[DFT (LDA)] hexagonal HgZnS2 in P63mc, no. 186: effective mass of electrons = 0.06 m₀
[DFT-PBEsol] orthorhombic Li3BrI2 in Imm2, no. 44: Debye characteristic temperature from elastic data = 135.9 K
[DFT (r2SCAN)] monoclinic Al4AsSb3 in Pc, no. 7 (remark: doubtful): effective mass of electrons = 0.19 m₀
[DFT-PBEsol] hexagonal Fe2Mo in P63/mmc, no. 194 (remark: doubtful): lattice parameter a = 4.613 Å, lattice parameter c = 7.636 Å, density = 9.801 g cm⁻³, ⟨d_NN⟩ = 2.413 Å [observed: a = 4.745, c = 7.734 Å (powder)]
[DFT (r2SCAN)] orthorhombic RbLi2BrCl2 in Immm, no. 71, -0.8% uniaxial strain along [010]: energy relative to the unstrained structure = 0.118 meV/atom, stress along the uniaxial loading direction (positive for tension) = -0.191 GPa
[HSE06+D3(BJ)] monoclinic C10H6O6 in C2/c, no. 15: volume per atom = 10 Å3/atom [observed: volume 10.47 Å³/atom (296 K, diffraction)]
[DFT-PBEsol] tetragonal Ba2LuO3F in P4/nmm, no. 129: effective mass of electrons = 0.65 m₀
[vdW-DF-cx] tetragonal Ba2Ag3Se2Te2 in I4/mmm, no. 139: volume per atom = 29 Å3/atom